CdMg<sub>7</sub>O<sub>8</sub> in P3m1 by MACE-MPA-0+D3(BJ) (machine-learned potential) → volume per atom 12.3 Å^3/atom
GaBP<sub>2</sub> in R3m, under uniaxial strain of -1.5% in the [1-100] direction by rev-vdW-DF2 → volume per atom 15.8 Å^3/atom
Ba<sub>2</sub>MgInAu<sub>4</sub>Zn<sub>4</sub> in C2/m by MACE-MPA-0 (machine-learned potential) → volume per atom 23.3 Å^3/atom
CaGeO3 in R-3 by PBE0 → volume per atom 11.6 Å^3/atom [experiment: CaGeO3 (Pnma): volume 10.32 Å³/atom (diffraction)]
Hf<sub>2</sub>TiTe<sub>6</sub> in P-3m1, +2% (0001) biaxial strain by rVV10 → volume per atom 31.0 Å^3/atom
HfZrW<sub>4</sub> in F-43m by mBEEF → volume per atom 17.8 Å^3/atom
Cs<sub>6</sub>Au<sub>4</sub>BrCl in I4/mmm by DFT-r2SCAN → volume per atom 38.8 Å^3/atom
Ge<sub>5</sub>Si<sub>3</sub> in Cm, -2% (010) biaxial strain by DFT (LDA) → volume per atom 20.8 Å^3/atom
HfZrTi<sub>2</sub>As<sub>2</sub> in I4mm, P = 2.5 GPa by DFT-r2SCAN → volume per atom 17.2 Å^3/atom
Ga<sub>2</sub>AlPSb<sub>2</sub> in Imm2 by DFT-PBEsol → volume per atom 25.6 Å^3/atom
Ba<sub>2</sub>ScBiO<sub>6</sub> in R-3 by optPBE-vdW → volume per atom 15.2 Å^3/atom
SrAuIn<sub>2</sub>Ge in I4mm, under uniaxial strain of +1% in the [110] direction by DFT (LDA) → volume per atom 23.5 Å^3/atom
TaNbCu3Al3 in P4mm, +1.5% biaxial strain in the (001) plane by PET-OMAD-S (machine-learned potential) → volume per atom 14.7 Å^3/atom
ZrNb3C4 in I4/mmm by DFT-PBEsol → volume per atom 11.4 Å^3/atom
half-Heusler ScAuSn in F-43m, at 6 GPa by PET-OMAD-S (machine-learned potential) → volume per atom 20.8 Å^3/atom [experiment: ScAuSn (F-43m) at ambient pressure: volume 22.04 Å³/atom (diffraction)]
W<sub>5</sub>Ag in Cmmm, +2% (001) biaxial strain by MACE-MPA-0 (machine-learned potential) → volume per atom 16.7 Å^3/atom
La3LuCo4Si4 in I4mm by DFT-HSE06 → volume per atom 19.5 Å^3/atom
Pd<sub>5</sub>GeP in P4/mmm by r2SCAN+rVV10+SOC → volume per atom 14.7 Å^3/atom
SrCa<sub>2</sub>Al in P4/mmm by r2SCAN+rVV10 → volume per atom 36.6 Å^3/atom
AuGaTe2 in I-42d by DFT-r2SCAN → volume per atom 30.1 Å^3/atom
titanium trialuminide in Pmmm by BEEF-vdW → volume per atom 16.2 Å^3/atom
Cd<sub>3</sub>HgS<sub>2</sub>Se<sub>2</sub> in R3m by DFT-r2SCAN → volume per atom 27.2 Å^3/atom
TiRu<sub>2</sub>Al<sub>3</sub> in Pm by DFT-r2SCAN → volume per atom 14.7 Å^3/atom
calcium metavanadate in C2/m by DFT-r2SCAN (remark: doubtful: two programs disagree under PBEsol) → volume per atom 14.2 Å^3/atom